Q: What does r²SCAN give for Ta2VMnCo2 (space group C2/m) (remark: doubtful)?
A: The cell volume per atom is 13.4 Å3/atom.

Q: What does mBEEF give for La2GaAl2Ge (space group P-6m2) (-0.5% biaxial strain in the (0001) plane)?
A: The cell volume per atom is 23.5 Å3/atom.

Task: estimate the rVV10 result for TeSe2 (space group C2/m) (remark: without LO-TO splitting).
Answer: maximum zone-center phonon frequency (no LO-TO splitting) 176 cm⁻¹

In experiments on GaP0.5As0.5 (alloy, F-43m), the band gap is 2.0 eV (300 K).
Q: What does TASK give for ordered GaP0.5As0.5 (space group Pmc21)?
A: The calculated energy gap is 1.88 eV.

Task: estimate the WC result for ordered Ba0.5Ca0.5S (space group R-3m) (+1.6% biaxial strain in the (0001) plane) (remark: without LO-TO splitting).
Answer: maximum zone-center phonon frequency (no LO-TO splitting) 237 cm⁻¹

Q: What does PBEsol give for Al4GaNPAs3 (space group Cm)?
A: The lowest Γ-point phonon frequency excluding acoustic modes (imaginary reported as negative) is 71.36 cm⁻¹.

Task: estimate the HSE06 result for In4S2Te3Se (space group P1).
Answer: cell length a 7.261 Å, lattice parameter b 7.393 Å, length of lattice vector c 7.468 Å, theoretical density 4.929 g cm⁻³, average distance from each atom to its closest neighbor 2.554 Å and minimum first-shell distance around Te 2.802 Å

Q: What does r2SCAN+SOC give for TiSi5C6 (space group P3m1)?
A: The electron effective mass is 1.05 mₑ.

Q: What does PBEsol give for InGa5As6 (space group P31m) (-1.5% uniaxial strain along [11-20])?
A: The calculated min. direct gap is 0.156 eV.

Task: estimate the SevenNet-0 (machine-learned potential) result for WC-type ZrSe (space group P-6m2).
Answer: max. Γ phonon freq. (computed cell) 200.5 cm⁻¹

Q: What does r²SCAN give for Cs2TlCl3 (space group Immm) (+0.75% biaxial strain in the (001) plane) (remark: without LO-TO splitting)?
A: The maximum zone-center phonon frequency (no LO-TO splitting) is 128 cm⁻¹.

Task: estimate the PBEsol result for copper germanium selenide (space group Cmc21).
Answer: bulk modulus 70 GPa

Q: What does MACE-MPA-0 (machine-learned potential) give for Sr2N2Cl (space group C2/c) (remark: without LO-TO splitting)?
A: The maximum zone-center phonon frequency (no LO-TO splitting) is 1260 cm⁻¹.

Q: What does r2SCAN-L give for SrZn2CdGa (space group I4mm)?
A: The DOS within ~0.2 eV of E_F is 0.438 states/eV per atom.

Q: What does GW (G0W0 from PBEsol) give for Rb2YScSe4 (space group P2/m) (-1.2% uniaxial strain along [001])?
A: The calculated energy gap is 3.04 eV.

Task: estimate the MS0 result for PtAgZn6 (space group P-6m2).
Answer: DOS within ~0.2 eV of E_F 0.281 states/eV per atom

Q: What does rSCAN give for IrAsTe (space group Pmn21)?
A: The formation energy per atom is -0.48 eV/atom.

Q: What does HSE06+D3(BJ) give for TiSeTe (space group P63mc) (on the lattice of ZrSeTe) (remark: doubtful: the gap is so narrow that the bands may be crossed or inverted)?
A: The calculated energy gap is 0.13 eV.

Task: estimate the PBEsol result for NiSn (space group P63/mmc) (-0.75% uniaxial strain along [0001]).
Answer: DOS within ~0.2 eV of E_F 0.509 states/eV per atom, average Fermi velocity 7.183 10⁵ m/s, total energy per atom referenced to zero strain 0.422 meV/atom and uniaxial tensile stress (negative in compression) -1.100 GPa

Task: estimate the HSE06 result for ordered Sn0.2Si0.8 (space group I-4m2) (on the lattice of GeSi4).
Answer: calculated energy gap 0.49 eV

Task: estimate the PET-OMat-S (machine-learned potential) result for B2 TiCo (+2% biaxial strain in the (110) plane).
Answer: lowest Γ-point phonon frequency excluding acoustic modes (imaginary reported as negative) 198.8 cm⁻¹

Q: What does PET-OMat-S (machine-learned potential) give for BAl3P2Sb2 (space group Cm)?
A: The cell volume per atom is 22.4 Å3/atom.

Task: estimate the evGW0@r2SCAN result for TiSi2C3 (space group P3m1) (at 20 GPa).
Answer: calculated energy gap 1.71 eV

Q: What does MACE-MPA-0 (machine-learned potential) give for Bi5SbAs3Se3 (space group Cm) (remark: doubtful: it relaxed to a cell whose proportions differ from the given one's by over 8%)?
A: The formation energy per atom is -0.13 eV/atom.

Q: What does PBEsol give for BaAuCuZn (space group R3m)?
A: The stiffness matrix element C13 is 26.35 GPa, the stiffness matrix element C33 is 78.94 GPa, the stiffness matrix element C44 is 12.31 GPa, the ħω_p (directional average) is 5.162 eV, the ħω_p,ab is 5.823 eV and the c-axis Drude plasma frequency is 3.484 eV.

Q: What does CHGNet 0.3.0 (machine-learned potential) give for Sr2Mn2OTe2F2 (space group I4/mmm) (-0.5% uniaxial strain along [110]) (remark: without LO-TO splitting)?
A: The maximum zone-center phonon frequency (no LO-TO splitting) is 318 cm⁻¹.

Q: What does r²SCAN give for Sc2PbZrO6 (space group R3)?
A: The cell volume per atom is 13.1 Å3/atom.

Q: What does MACE-MPA-0 (machine-learned potential) give for CdMnSe2 (space group Pmm2) (remark: not the ground state)?
A: The modulus of rigidity (Hill average) is 12.75 GPa, the Hill Young's modulus E_H is 34.71 GPa, the Poisson's ratio (Hill) is 0.362, the longitudinal wave velocity of the polycrystalline aggregate is 3.507 km s⁻¹, the transverse elastic wave velocity in the polycrystal is 1.633 km s⁻¹ and the Debye temperature Θ_D from the average sound velocity is 179.7 K.

Task: estimate the LDA result for 1T-hafnium(IV) sulfide (+1% biaxial strain in the (0001) plane).
Answer: cell volume per atom 20.8 Å3/atom

Q: What does r²SCAN give for LuTaS4 (space group C2/c) (remark: without LO-TO splitting)?
A: The maximum zone-center phonon frequency (no LO-TO splitting) is 440 cm⁻¹.

Q: What does r2SCAN+rVV10 give for Sc3SiO (space group P4/mbm)?
A: The cell volume per atom is 15.9 Å3/atom.

Q: What does r2SCAN+rVV10+SOC give for Ti3TaIr2 (space group Cmmm)?
A: The DOS within ~0.2 eV of E_F is 0.515 states/eV per atom.